Computed values

## ZnGa2AsPO7 (space group R3, no. 146)
sX-LDA results
computed minimum direct band gap: 3.806 eV

## Pb6CdSTe6 (space group R3m, no. 160), -0.5% isotropic strain within the (0001) plane
LDA results
computed minimum direct band gap: 0.662 eV

## Sr2ScIn3O8 (space group R-3m, no. 166)
r2SCAN+rVV10 results
computed minimum direct band gap: 2.612 eV

## orthorhombic-I ZrO2 (space group Pbca, no. 61), (001) in-plane biaxial strain of +1.6%, no out-of-plane cell relaxation
HSE06 results
computed minimum direct band gap: 5.425 eV
measured: unstrained ZrO2 (monoclinic, P21/c): smallest direct gap = 5.3 eV (electron energy loss spectroscopy)

## Bi2GeO5 (space group Cmc21, no. 36)
PBEsol results
computed minimum direct band gap: 2.523 eV
measured: Bi2GeO5 (orthorhombic, Cmc21): optical gap = 3.35 eV (powder, nanostructure, from absorption edge near 370 nm, nanosheet microflowers, UV-vis diffuse reflectance)

## C7H5Br2NO2 (space group P-1, no. 2), ε = +3% along [001], all other strain components zero
HSE06+D3(BJ) results
computed minimum direct band gap: 3.849 eV
directionally averaged hole effective mass (harmonic mean): 3.243 mₑ

## C18H4Cl4P4S4 (space group P-1, no. 2)
rVV10 results
remark: doubtful: the cells may differ in a second way, such as a distortion that only some of them made, so their differences needn't come from the stated change
computed minimum direct band gap: 0.821 eV

## C6H18BGaO (space group P21/c, no. 14), at a pressure of 0.5 GPa
HSE06+D3 results
computed minimum direct band gap: 6.954 eV
directionally averaged hole effective mass (harmonic mean): 3.848 mₑ

## MoS2 (space group P-6m2, no. 187), +1.5% isotropic strain within the (0001) plane
DD-RSH-CAM results
computed minimum direct band gap: 2.170 eV

## beta-MoSi2
r2SCAN results
computed minimum direct band gap: 0.689 eV

## FeSi2 (space group Cmce, no. 64), -1.5% isotropic strain within the (100) plane
r2SCAN results
computed minimum direct band gap: 1.004 eV
measured: unstrained FeSi2 (β, Cmce): smallest direct gap = 0.84 eV (298 K, optical measurements)

## Re2S2TeSe (space group Imm2)
HSE06 results
remark: doubtful
computed minimum direct band gap: 0.880 eV

## C8H6I4 (space group P-1, no. 2)
DD-r2SCANH results
computed minimum direct band gap: 4.340 eV

## MgHg3S2Se2 (space group R3m, no. 160), -1% isotropic strain within the (0001) plane
mBJ results
computed minimum direct band gap: 0.639 eV

## C4H15B11Br6Sn (space group P-1, no. 2)
DD-RSH-CAM results
computed minimum direct band gap: 6.561 eV

## LiNbO2 (space group P63/mmc, no. 194), -1.2% uniaxial deformation along [11-20]
HSE06 results
computed minimum direct band gap: 2.379 eV
directionally averaged hole effective mass (harmonic mean): 0.640 mₑ
total energy per atom referenced to zero strain: 2.044 meV atom⁻¹
uniaxial stress σ (positive in tension): -5.381 GPa